First-principles data

| Compound | Symmetry | System | Theory | Remark | Result | lab value |
|---|---|---|---|---|---|---|
| Ru$_{2}$Pt$_{4}$CoCu | C222 | - | PBEsol | - | density of electronic states g(E) within roughly 0.2 eV on either side of the Fermi level 1.120 states/eV per atom; spin polarisation in the vicinity of the Fermi level -11.57 %; VRH shear modulus G 122.2 GPa; modulus of elasticity (Hill average) 319.3 GPa; Poisson's ratio ν$_{H}$ in the Hill approximation 0.306; v$_{L}$ (polycrystal) 5.099 km/s | - |
| Ge$_{2}$Cd$_{2}$SeTe$_{3}$ | P3m1 | - | rev-vdW-DF2 | - | density of electronic states g(E) within roughly 0.2 eV on either side of the Fermi level 0.232 states/eV per atom | - |
| Mg$_{2}$HfAu$_{2}$Ga$_{2}$ | R-3m | - | vdW-DF-cx | - | density of electronic states g(E) within roughly 0.2 eV on either side of the Fermi level 0.380 states/eV per atom | - |
| Nb$_{2}$MoSi$_{2}$ | P4/mbm | - | PBEsol+SOC | - | density of electronic states g(E) within roughly 0.2 eV on either side of the Fermi level 0.624 states/eV per atom | - |
| Hf5TaAg2 | P-4m2 | +2.4% uniaxial strain along [001], other dimensions held | PBEsol | - | density of electronic states g(E) within roughly 0.2 eV on either side of the Fermi level 0.937 states/eV per atom; strain energy 8.999 meV/atom; applied uniaxial stress (σ > 0 for tension) 5.973 GPa | - |
| PbSnZn$_{2}$S$_{4}$ | R3m | - | mBEEF | - | density of electronic states g(E) within roughly 0.2 eV on either side of the Fermi level 0.038 states/eV per atom | - |
| CoNi$_{3}$Ge$_{2}$ | P4mm | - | LAK | - | density of electronic states g(E) within roughly 0.2 eV on either side of the Fermi level 0.662 states/eV per atom | - |
| Sc$_{5}$Co | C2/m | biaxially strained by +1% in the (001) plane | r2SCAN | - | density of electronic states g(E) within roughly 0.2 eV on either side of the Fermi level 1.202 states/eV per atom; strain energy 1.561 meV/atom; avg. in-plane stress (+ = tension) 1.290 GPa | - |
| NbCu2Al | P4/mmm | - | r2SCAN | - | density of electronic states g(E) within roughly 0.2 eV on either side of the Fermi level 0.582 states/eV per atom; mean carrier speed at the Fermi energy 5.162 10⁵ m/s | - |
| Pt5Pd2Zn | I4/mmm | -1.2% biaxial strain in the (100) plane | PBEsol | - | density of electronic states g(E) within roughly 0.2 eV on either side of the Fermi level 0.971 states/eV per atom; strain energy 3.470 meV/atom; avg. in-plane stress (+ = tension) -3.157 GPa | - |
| Ta$_{2}$Cr$_{3}$C$_{2}$N$_{3}$ | P3m1 | - | SCAN+rVV10 | - | density of electronic states g(E) within roughly 0.2 eV on either side of the Fermi level 0.235 states/eV per atom | - |
| Co$_{2}$Pt$_{2}$PdNi | P4mm | - | r2SCAN | - | density of electronic states g(E) within roughly 0.2 eV on either side of the Fermi level 0.927 states/eV per atom; spin polarisation in the vicinity of the Fermi level -67.16 %; largest atomic spin magnetic moment 2.146 μB | - |
| Pt5Au | P4/mmm | - | revTPSS | - | density of electronic states g(E) within roughly 0.2 eV on either side of the Fermi level 1.461 states/eV per atom | - |
| TaSiP | P4/nmm | - | GAM | - | density of electronic states g(E) within roughly 0.2 eV on either side of the Fermi level 0.233 states/eV per atom | - |
| rock-salt HfC | Fm-3m | - | AM05 | - | density of electronic states g(E) within roughly 0.2 eV on either side of the Fermi level 0.143 states/eV per atom; VRH shear modulus G 196.2 GPa; modulus of elasticity (Hill average) 468.6 GPa; c$_{11}$ 555.1 GPa; c$_{12}$ 105.4 GPa; c$_{44}$ 179.1 GPa | shear modulus = 193 GPa (300 K), Young's modulus = 428 GPa (nanoindentation), C11 = 500 GPa, C12 = 114 GPa (B1 NaCl, 298 K), C44 = 180 GPa |
| MoNi3Cu4 | P-4m2 | - | LDA | - | density of electronic states g(E) within roughly 0.2 eV on either side of the Fermi level 1.148 states/eV per atom; VRH shear modulus G 60.20 GPa; modulus of elasticity (Hill average) 165.8 GPa; c$_{11}$ 275.5 GPa; c$_{12}$ 185.2 GPa; c$_{13}$ 209.2 GPa | - |
| BaCeGe$_{2}$ | Cmcm | - | HSE12s | - | density of electronic states g(E) within roughly 0.2 eV on either side of the Fermi level 0.433 states/eV per atom; spin polarisation in the vicinity of the Fermi level 37.56 %; largest atomic spin magnetic moment 1.067 μB | - |
| LuZrSi$_{2}$ | Amm2 | lattice parameters set to YLuSi$_{2}$ values | PBEsol | - | density of electronic states g(E) within roughly 0.2 eV on either side of the Fermi level 0.478 states/eV per atom; mean carrier speed at the Fermi energy 3.697 10⁵ m/s; VRH shear modulus G 59.07 GPa; modulus of elasticity (Hill average) 141.6 GPa; Poisson's ratio ν$_{H}$ in the Hill approximation 0.198; v$_{L}$ (polycrystal) 4.870 km/s | - |
| In$_{4}$NAsBi$_{2}$ | P3m1 | - | r2SCAN | - | density of electronic states g(E) within roughly 0.2 eV on either side of the Fermi level 0.272 states/eV per atom | - |
| Sr$_{2}$TaZrO$_{6}$ | R-3 | lattice parameters set to Ca$_{2}$TaZrO$_{6}$ values | WC | - | density of electronic states g(E) within roughly 0.2 eV on either side of the Fermi level 0.198 states/eV per atom | - |
| RhNiZnGa | F-43m | +3.6% equibiaxial strain in (110), other strain components zero | OFR2 | - | density of electronic states g(E) within roughly 0.2 eV on either side of the Fermi level 0.528 states/eV per atom; mean carrier speed at the Fermi energy 4.385 10⁵ m/s; strain energy 35.78 meV/atom; avg. in-plane stress (+ = tension) 12.55 GPa | - |
| trigonal BaSi$_{2}$ | P-3m1 | biaxially strained by -0.75% in the (11-20) plane | MS1 | - | density of electronic states g(E) within roughly 0.2 eV on either side of the Fermi level 0.226 states/eV per atom; mean carrier speed at the Fermi energy 5.589 10⁵ m/s; strain energy 1.222 meV/atom; avg. in-plane stress (+ = tension) -0.898 GPa | - |
| Co$_{4}$Ga$_{3}$Sn | P4/mmm | uniaxially strained by +0.75% along [100] | r2SCAN | - | density of electronic states g(E) within roughly 0.2 eV on either side of the Fermi level 0.575 states/eV per atom; strain energy 0.403 meV/atom; applied uniaxial stress (σ > 0 for tension) 1.440 GPa | - |
| Ca$_{2}$MgPt$_{4}$Ge$_{3}$ | P-4m2 | -3% equibiaxial strain in (110), other strain components zero | r2SCAN+SOC | - | density of electronic states g(E) within roughly 0.2 eV on either side of the Fermi level 0.485 states/eV per atom | - |
| ordered LaP$_{0.8}$Sb$_{0.2}$ | Immm | lattice parameters set to La$_{5}$As$_{4}$Sb values | PBEsol | - | density of electronic states g(E) within roughly 0.2 eV on either side of the Fermi level 0.141 states/eV per atom | - |
| VPd5As | P4/mmm | - | HSE06 | doubtful: the cell isn't fully relaxed | density of electronic states g(E) within roughly 0.2 eV on either side of the Fermi level 0.273 states/eV per atom; spin polarisation in the vicinity of the Fermi level 45.50 %; largest atomic spin magnetic moment 2.187 μB | - |
| CaCoNiGe$_{2}$ | I-4m2 | - | PBEsol | - | density of electronic states g(E) within roughly 0.2 eV on either side of the Fermi level 0.651 states/eV per atom; spin polarisation in the vicinity of the Fermi level 2.56 %; largest atomic spin magnetic moment 0.552 μB; E$_{MAE}$ (easy axis > 0) 0.001 meV/atom; MCA energy density (+ easy axis, − easy plane) 0.008 MJ/m³; m$_{L}$ (most magnetic element) 0.042 μB | - |
| LuHgPb | P63/mmc | - | HISS | - | density of electronic states g(E) within roughly 0.2 eV on either side of the Fermi level 0.362 states/eV per atom | - |
| Zr$_{4}$NiGaN$_{2}$ | P-6m2 | biaxially strained by +0.75% in the (0001) plane | SOGGA | - | density of electronic states g(E) within roughly 0.2 eV on either side of the Fermi level 0.682 states/eV per atom; strain energy 1.580 meV/atom; avg. in-plane stress (+ = tension) 2.016 GPa | - |
| TaP | Cmcm | - | HSE06 | - | density of electronic states g(E) within roughly 0.2 eV on either side of the Fermi level 0.333 states/eV per atom; mean carrier speed at the Fermi energy 6.558 10⁵ m/s | - |
| Ti$_{5}$Pd | P4/mmm | uniaxially strained by -0.8% along [001] | LAK | - | density of electronic states g(E) within roughly 0.2 eV on either side of the Fermi level 1.086 states/eV per atom | - |
| CoTi3Cu4 | P4mm | - | r2SCAN | - | density of electronic states g(E) within roughly 0.2 eV on either side of the Fermi level 0.955 states/eV per atom | - |